First-principles data

Formula  Symmetry  System  experiment  Theory  Remark  Result
CuFeCoSn₂  Pmma  -  -  PET-OMat-S (machine-learned potential)  -  heat of formation 0.00 eV atom⁻¹
Ga₃Al₂B₁₀P₁₅  P1  large pair separation  -  DFT-LDA  doubtful: it includes the strain energy of another functional's geometry  pair association energy (negative favors association) -0.045 eV
Sc₃TiN₄  Cmmm  -  -  r2SCAN meta-GGA  -  density of electronic states g(E) within roughly 0.4 eV on either side of the Fermi level 0.192 states/eV per atom
V₂CuGa  P2₁/m  (001)-oriented surface, thickness t = 8.3 Å  -  r2SCAN meta-GGA  -  density of electronic states g(E) within roughly 0.2 eV on either side of the Fermi level 0.797 states/eV per atom
Ag₂HgGeSe₄  I4̄2m  (100)-oriented surface, thickness t = 11.8 Å  -  r2SCAN meta-GGA  -  VBM depth below vacuum 6.11 eV
KBC₄N₄  I4₁/a  neutral C self-interstitial (Cᵢ), supercell of 40 atoms  -  r2SCAN50  -  calculated widest DOS gap near the Fermi level E_F 6.191 eV; calculated HOMO-LUMO gap 6.191 eV
Ni₂SnSb  P6̄m2  (112̄0)-oriented surface, thickness t = 7.8 Å  -  DFT (PBEsol)  -  work function 4.70 eV
Hg₄Zn₅CdS₆Te₄  Cm  -  -  Stillinger-Weber (force field)  -  v_t (polycrystal) 2.016 km s⁻¹; θ_D from elastic constants 228.9 K
CaIrSn  P4/nmm  (100)-oriented surface, thickness t = 8.8 Å  -  DFT-LDA  -  density of electronic states g(E) within roughly 0.2 eV on either side of the Fermi level 0.452 states/eV per atom
CaAuIn₂  Cmcm  (110)-oriented surface, thickness t = 8.4 Å  -  HSE06 hybrid DFT  -  density of electronic states g(E) within roughly 0.2 eV on either side of the Fermi level 0.363 states/eV per atom
rutile vanadium dioxide  P4₂/mnm  -  -  WC  -  total magnetic moment per atom 0.33 μB per atom
Cu3Au-type VPt₃  -  -  a = 3.879 Å (diffraction)  DFT (PBEsol)  -  unit-cell parameter a 3.870 angstrom
WTiO₄  P2₁  (001)-oriented surface, thickness t = 10.1 Å  -  r2SCAN meta-GGA  -  EA 5.83 eV
SrCa₂Au₃  P4/mmm  (110)-oriented surface, thickness t = 12.9 Å  -  r2SCAN meta-GGA  -  γ_surf 0.66 J m⁻²
Pb₄Cd₂Se₅Te  P3̄m1  -  -  HSE06 hybrid DFT  -  calculated lowest direct bandgap 0.897 eV
B1 zinc oxide  -  Br-for-O substitution (Br(O)), sublattice concentration 1/16  -  r2SCAN meta-GGA  -  unit-cell parameter a 4.379 angstrom; average bond length at the dopant site (6 nearest neighbors) 2.429 angstrom; per-atom volume change ΔV/V_0 7.380 %